Calculated properties

1. ScAsSe2Te, sheet: GGA-PBEsol (remark: without LO-TO splitting) highest phonon wavenumber at q = 0 (without LO–TO splitting) 262 1/cm
2. wurtzite AlSb, biaxially strained by +1.5% in the (0001) plane, cell otherwise fixed: GGA-PBEsol (remark: without LO-TO splitting) highest phonon wavenumber at q = 0 (without LO–TO splitting) 310 1/cm; vs observed: unstrained AlSb (F-43m): highest zone-centre phonon = 319 cm⁻¹ (infrared reststrahlen reflectivity)
3. Sn6SSe3Te2 (Pm): PET-OMAD-S (machine-learned potential) (remark: without LO-TO splitting) highest phonon wavenumber at q = 0 (without LO–TO splitting) 170 1/cm
4. SnSi5Ge6 (Cm): GFN1-xTB (tight binding) (remark: without LO-TO splitting) highest phonon wavenumber at q = 0 (without LO–TO splitting) 342 1/cm
5. antiperovskite Ca3SnO (Pm-3m), +1.5% biaxial strain in the (001) plane: MACE-MPA-0+D3(BJ) (machine-learned potential) (remark: without LO-TO splitting) highest phonon wavenumber at q = 0 (without LO–TO splitting) 304 1/cm
6. YLuCl6, 2D sheet: PET-OMat-S (machine-learned potential) (remark: without LO-TO splitting) highest phonon wavenumber at q = 0 (without LO–TO splitting) 280 1/cm
7. marcasite-type RuP2 (Pnnm), +3% uniaxial strain along [100], other dimensions held: DFT-LDA (remark: without LO-TO splitting) highest phonon wavenumber at q = 0 (without LO–TO splitting) 495 1/cm
8. 4H-SiC, biaxially strained by -1.6% in the (0001) plane: GGA-PBE (remark: without LO-TO splitting) highest phonon wavenumber at q = 0 (without LO–TO splitting) 911 1/cm; vs observed: unstrained SiC (3-layer polytype, F-43m): highest zone-centre phonon = 795 cm⁻¹ (Raman)
9. TaSe2, 2D sheet, uniaxial strain εxx = -0.75%, x ∥ shortest lattice vector: GGA-PBE (remark: without LO-TO splitting) highest phonon wavenumber at q = 0 (without LO–TO splitting) 253 1/cm
10. defect chalcopyrite ZnGa2Se4, biaxially strained by +2% in the (001) plane: GGA-PBE (remark: without LO-TO splitting) highest phonon wavenumber at q = 0 (without LO–TO splitting) 235 1/cm; vs observed: unstrained ZnGa2Se4 (I-4): highest zone-centre phonon = 259 cm⁻¹ (room-temperature Raman)
11. LiTaO3 (P4/mbm): GGA-PBE (remark: without LO-TO splitting) highest phonon wavenumber at q = 0 (without LO–TO splitting) 876 1/cm
12. zinc-blende BN, +3% strain along [111], no Poisson relaxation: GGA-PBEsol (remark: without LO-TO splitting) highest phonon wavenumber at q = 0 (without LO–TO splitting) 1042 1/cm; vs observed: unstrained BN (zinc blende (cubic), F-43m): highest zone-centre phonon = 1056 cm⁻¹ (Raman scattering)